{"formula": "Mn6SnGeC2", "sg": "P4/mmm", "case": "-4.5% biaxial strain in the (001) plane", "xc": "PBEsol", "a [Å]": 3.623, "c [Å]": 7.782, "crystal density [g cm⁻³]": 8.861, "mean nearest-neighbour distance [Å]": 1.990, "d_min(Mn–first shell) [Å]": 1.815, "maximum first-shell Mn–neighbour separation r_max [Å]": 1.958}
{"formula": "SrTiGa4", "sg": "P6/mmm", "xc": "PBEsol", "remark": "doubtful", "a [Å]": 4.168}
{"formula": "Mn3Fe2RuAs3", "sg": "Amm2", "case": "-0.8% uniaxial strain along [100]", "xc": "PBE", "a [Å]": 3.434, "lattice constant b [Å]": 11.06, "c [Å]": 6.490, "crystal density [g cm⁻³]": 8.117, "mean nearest-neighbour distance [Å]": 2.441, "d_min(Mn–first shell) [Å]": 2.507}
{"formula": "MnAl2F9", "sg": "Cmcm", "xc": "PBE+U", "a [Å]": 7.118, "lattice constant b [Å]": 12.64, "c [Å]": 7.272}
{"formula": "YIn2N3", "sg": "Immm", "case": "+1.6% biaxial strain in the (001) plane", "xc": "PBE", "a [Å]": 3.430, "lattice constant b [Å]": 4.925, "c [Å]": 9.852, "crystal density [g cm⁻³]": 7.194, "mean nearest-neighbour distance [Å]": 2.357, "d_min(N–first shell) [Å]": 2.340}
{"formula": "orthorhombic Cu2GeSe3", "sg": "Imm2", "case": "-1.5% biaxial strain in the (001) plane", "xc": "r2SCAN", "a [Å]": 3.926, "lattice constant b [Å]": 11.55, "c [Å]": 5.643, "crystal density [g cm⁻³]": 5.665, "mean nearest-neighbour distance [Å]": 2.377, "d_min(Ge–first shell) [Å]": 2.365, "observed": "Cu2GeSe3 (Imm2): a = 5.589, c = 5.485 Å (298 K, on the paper's own axes); unstrained Cu2GeSe3 (Imm2): density = 5.57 g/cm³"}
{"formula": "PtSeTe", "sg": "P3m1", "case": "at 2 GPa", "xc": "PBE+D3(BJ)", "a [Å]": 3.905, "c [Å]": 4.820, "crystal density [g cm⁻³]": 10.48, "mean nearest-neighbour distance [Å]": 2.600}
{"formula": "GaAlAsSb", "sg": "R3m", "xc": "PBE", "a [Å]": 4.223, "c [Å]": 20.76, "crystal density [g cm⁻³]": 4.559, "mean nearest-neighbour distance [Å]": 2.547, "d_min(Al–first shell) [Å]": 2.550, "maximum first-shell Al–neighbour separation r_max [Å]": 2.691}
{"formula": "YSc2GaN4", "sg": "C2/m", "xc": "PBEsol", "a [Å]": 10.22, "lattice constant b [Å]": 4.542, "c [Å]": 9.000, "crystal density [g cm⁻³]": 5.396, "mean nearest-neighbour distance [Å]": 2.184, "lattice parameter β (conventional cell) [degrees]": 116.2}
{"formula": "CuPt-ordered In0.5Ga0.5Sb", "case": "-2.4% biaxial strain in the (0001) plane", "xc": "PBE", "a [Å]": 4.425, "c [Å]": 22.52, "crystal density [g cm⁻³]": 5.582, "mean nearest-neighbour distance [Å]": 2.711, "d_min(Sb–first shell) [Å]": 2.681, "maximum first-shell Sb–neighbour separation r_max [Å]": 2.850}
{"formula": "Er2YMn2Ge2", "sg": "Pbcm", "xc": "PBE", "a [Å]": 5.898, "lattice constant b [Å]": 7.565, "c [Å]": 13.00}
{"formula": "HfW2TiO8", "sg": "Cmmm", "case": "+1% uniaxial strain along [001]", "xc": "r2SCAN", "a [Å]": 6.665, "lattice constant b [Å]": 6.885, "c [Å]": 5.960, "crystal density [g cm⁻³]": 8.767, "mean nearest-neighbour distance [Å]": 1.995, "d_min(Hf–first shell) [Å]": 2.051}
{"formula": "Cu4AlGa3O8", "sg": "P-3m1", "case": "+1.2% biaxial strain in the (0001) plane", "xc": "PBE", "a [Å]": 3.021, "c [Å]": 22.97, "crystal density [g cm⁻³]": 5.654, "mean nearest-neighbour distance [Å]": 1.907, "d_min(Ga–first shell) [Å]": 2.020, "maximum first-shell Ga–neighbour separation r_max [Å]": 2.020}
{"formula": "Ho2NiGe3", "sg": "P6/mmm", "xc": "PBE", "a [Å]": 8.204, "c [Å]": 4.022}
{"formula": "beta-BiI", "sg": "C2/m", "case": "+4.5% biaxial strain in the (001) plane", "xc": "PBE+D3(BJ)", "a [Å]": 15.22, "lattice constant b [Å]": 4.568, "c [Å]": 10.45, "crystal density [g cm⁻³]": 6.678, "mean nearest-neighbour distance [Å]": 3.117, "d_min(Bi–first shell) [Å]": 3.082, "observed": "BiI (C2/m): a = 14.359, b = 4.423, c = 10.481 Å (single crystal, 302 K, single-crystal X-ray diffraction, on the paper's own axes)"}
{"formula": "SrCaZrFeO6", "sg": "F-43m", "xc": "PBE", "a [Å]": 7.888, "crystal density [g cm⁻³]": 5.019, "mean nearest-neighbour distance [Å]": 2.080}
{"formula": "WMoSSe3", "sg": "P3m1", "case": "-3% biaxial strain in the (0001) plane", "xc": "PBE+D3(BJ)", "a [Å]": 3.149, "c [Å]": 25.50, "crystal density [g cm⁻³]": 8.322, "mean nearest-neighbour distance [Å]": 2.473, "d_min(Mo–first shell) [Å]": 2.391, "maximum first-shell Mo–neighbour separation r_max [Å]": 2.513}
{"formula": "MoVS2Se2", "sg": "P-6m2", "case": "-0.75% biaxial strain in the (0001) plane", "xc": "PBE+D3(BJ)", "a [Å]": 3.193, "c [Å]": 12.05, "crystal density [g cm⁻³]": 5.757, "mean nearest-neighbour distance [Å]": 2.433, "d_min(Mo–first shell) [Å]": 2.510, "maximum first-shell Mo–neighbour separation r_max [Å]": 2.510}
{"formula": "Re2N3F3", "sg": "C2", "case": "+0.75% uniaxial strain along [001]", "xc": "PBEsol", "a [Å]": 8.498, "lattice constant b [Å]": 5.159, "c [Å]": 4.638, "crystal density [g cm⁻³]": 7.728, "mean nearest-neighbour distance [Å]": 1.857, "d_min(F–first shell) [Å]": 1.984}
{"formula": "ordered Hf0.5Zr0.5O2", "sg": "Pmmn", "xc": "PBEsol", "a [Å]": 3.569, "lattice constant b [Å]": 3.569, "c [Å]": 10.31, "crystal density [g cm⁻³]": 8.440, "mean nearest-neighbour distance [Å]": 2.067}
{"formula": "Ca3Zn4As4", "sg": "Immm", "case": "at 5 GPa", "xc": "PBEsol", "a [Å]": 3.906, "lattice constant b [Å]": 8.010, "c [Å]": 13.09, "crystal density [g cm⁻³]": 5.524, "mean nearest-neighbour distance [Å]": 2.601, "d_min(As–first shell) [Å]": 2.447}
{"formula": "Sn3Si5C4Ge4", "sg": "P3m1", "case": "at 5 GPa", "xc": "r2SCAN", "a [Å]": 3.594, "c [Å]": 24.23, "crystal density [g cm⁻³]": 5.115, "mean nearest-neighbour distance [Å]": 2.139}
{"formula": "dolomite-type SrB2SnO6", "sg": "R-3", "case": "+1% biaxial strain in the (0001) plane", "xc": "PBE", "a [Å]": 5.050, "c [Å]": 16.91, "crystal density [g cm⁻³]": 4.322, "mean nearest-neighbour distance [Å]": 1.579, "d_min(O–first shell) [Å]": 1.390, "maximum first-shell O–neighbour separation r_max [Å]": 1.390, "observed": "unstrained SrB2SnO6 (R-3): a = 4.941, c = 16.768 Å (diffraction)"}
{"formula": "Ba2PbZr3O9", "sg": "P4/mmm", "case": "at 5 GPa", "xc": "PBEsol", "a [Å]": 4.129, "c [Å]": 12.38, "crystal density [g cm⁻³]": 7.077, "mean nearest-neighbour distance [Å]": 2.231, "d_min(Zr–first shell) [Å]": 2.041, "maximum first-shell Zr–neighbour separation r_max [Å]": 2.076}
{"formula": "Hf2Zr2TiN5", "sg": "Immm", "case": "-3% biaxial strain in the (010) plane", "xc": "PBEsol", "a [Å]": 3.066, "lattice constant b [Å]": 4.532, "c [Å]": 15.34, "crystal density [g cm⁻³]": 10.24, "mean nearest-neighbour distance [Å]": 2.150, "d_min(Ti–first shell) [Å]": 2.121}
{"formula": "Sr2FeCuO6", "sg": "Fm-3m", "case": "+1.2% uniaxial strain along [111]", "xc": "PBEsol", "a [Å]": 7.626, "crystal density [g cm⁻³]": 5.851, "mean nearest-neighbour distance [Å]": 2.033, "d_min(Sr–first shell) [Å]": 2.683, "maximum first-shell Sr–neighbour separation r_max [Å]": 2.716}
{"formula": "TiNb2TaC4", "sg": "P2/m", "case": "-1.2% biaxial strain in the (100) plane", "xc": "PBE", "a [Å]": 5.473, "lattice constant b [Å]": 3.105, "c [Å]": 5.386, "crystal density [g cm⁻³]": 8.883, "mean nearest-neighbour distance [Å]": 2.201, "d_min(Ti–first shell) [Å]": 2.190}
{"formula": "InGaAlAs3", "sg": "Imm2", "xc": "PBE", "a [Å]": 4.160, "lattice constant b [Å]": 4.166, "c [Å]": 17.68, "crystal density [g cm⁻³]": 4.729, "mean nearest-neighbour distance [Å]": 2.525, "d_min(In–first shell) [Å]": 2.638}
{"formula": "TiNbN2", "sg": "C2/m", "case": "+0.75% uniaxial strain along [010]", "xc": "PBEsol", "a [Å]": 10.02, "lattice constant b [Å]": 3.055, "c [Å]": 5.285, "crystal density [g cm⁻³]": 7.047, "mean nearest-neighbour distance [Å]": 2.118, "d_min(N–first shell) [Å]": 2.074}
{"formula": "PtNiS2", "sg": "Pmmm", "case": "+1.5% biaxial strain in the (001) plane", "xc": "PBEsol", "a [Å]": 3.299, "lattice constant b [Å]": 3.542, "c [Å]": 5.829, "crystal density [g cm⁻³]": 7.750, "mean nearest-neighbour distance [Å]": 2.209, "d_min(Ni–first shell) [Å]": 2.171}
{"formula": "ordered ZrSi0.5Ge0.5", "sg": "Pmn2_1", "case": "-3% biaxial strain in the (001) plane", "xc": "PBEsol", "a [Å]": 3.709, "lattice constant b [Å]": 6.785, "c [Å]": 5.412, "crystal density [g cm⁻³]": 6.905, "mean nearest-neighbour distance [Å]": 2.576, "d_min(Zr–first shell) [Å]": 2.654}
{"formula": "NbCrMo4N6", "sg": "P3m1", "xc": "PBE", "a [Å]": 2.864, "c [Å]": 16.81, "crystal density [g cm⁻³]": 8.521, "mean nearest-neighbour distance [Å]": 2.151}